Simulation summary

Experiment gives CsSbS2 (P21/c) a = 7.715, c = 7.059 Å (structure determination, on the paper's own axes).
Q: What does r2SCAN+D3 give for monoclinic CsSbS$_{2}$ (P2$_{1}$/c, monoclinic)?
A: The lattice parameter along the a axis is 7.608 Å, the b is 9.809 Å, the cell length c is 7.108 Å and the unit-cell angle β is 102.04 degrees.

Experiment gives Ge3N4 (phase not stated) a formation enthalpy of -61.9 kJ/mol (298 K).
Q: What does DFT-PBEsol give for beta-Ge3N4 (P63/m)?
A: The E$_{f}$ is -0.2 eV per atom.

When P4S3 (Pnma) is measured, a = 10.456, b = 9.548, c = 13.625 Å (diffraction, on the paper's own axes).
Q: What does vdW-DF3-opt2 give for alpha-P4S3 (Pnma)?
A: The lattice parameter along the a axis is 10.337 Å, the b is 9.456 Å and the cell length c is 13.488 Å.

Task: estimate the MS2 result for BaAl4Se7 (Pc).
Answer: lattice parameter along the a axis 7.679 Å, b 6.547 Å, cell length c 14.855 Å and unit-cell angle β 120.90 degrees

In the lab, Tl2CdSnSe4 (I-42m) shows a = 8.049, c = 6.857 Å (polycrystal, powder X-ray diffraction).
Q: What does DFT (r2SCAN) give for tetragonal Tl$_{2}$CdSnSe$_{4}$ (I$\bar{4}$2m, tetragonal)?
A: The lattice parameter along the a axis is 8.162 Å and the cell length c is 6.934 Å.

Experiment gives AlSb (F-43m) a refractive index of 3.2 (298 K).
Task: estimate the DFT (LDA) result for cubic aluminum antimonide (F$\bar{4}$3m, cubic) (remark: of the electrons alone, at long wavelengths).
Answer: real part of the refractive index 3.42 and birefringence 0.000

Experiment gives Be4B (P4/nmm) a bulk modulus of 132 GPa (ceramic, contains BeO and BeB2 impurities and some porosity).
Q: What does vdW-DF-cx give for tetragonal tetraberyllium boride (P4/nmm, tetragonal)?
A: The bulk modulus is 132 GPa.

Experimentally, Pb2NbO2(SeO3)2Cl (P21) has a volume of 16.40 Å³/atom (293 K, diffraction).
Task: estimate the DFT-PBEsol result for monoclinic Pb$_{2}$NbO$_{2}$(SeO$_{3}$)$_{2}$Cl (P2$_{1}$, monoclinic).
Answer: cell volume per atom 16 A^3/atom

Task: estimate the DFT (LDA) result for orthorhombic Re$_{3}$B (Cmcm, orthorhombic).
Answer: E$_{f}$ -0.2 eV per atom

In experiments on YS (Fm-3m), a = 5.496 Å (cubic).
Task: estimate the DFT-PBE result for rock-salt yttrium monosulfide (Fm$\bar{3}$m, cubic).
Answer: lattice parameter along the a axis 5.529 Å

In experiments on FeOCl (Pmmn), the band gap is 1.9 eV.
Q: What does G0W0@r2SCAN with spin-orbit coupling give for orthorhombic iron oxychloride (Pmmn, orthorhombic) (on the r2SCAN+U+rVV10 structure)?
A: The calculated band gap E$_{g}$ is 2.5 eV.

Q: What does revPBE+D3 give for hexagonal Hg$_{3}$AsS$_{4}$Br (P6$_{3}$mc, hexagonal)?
A: The cell volume per atom is 24 A^3/atom.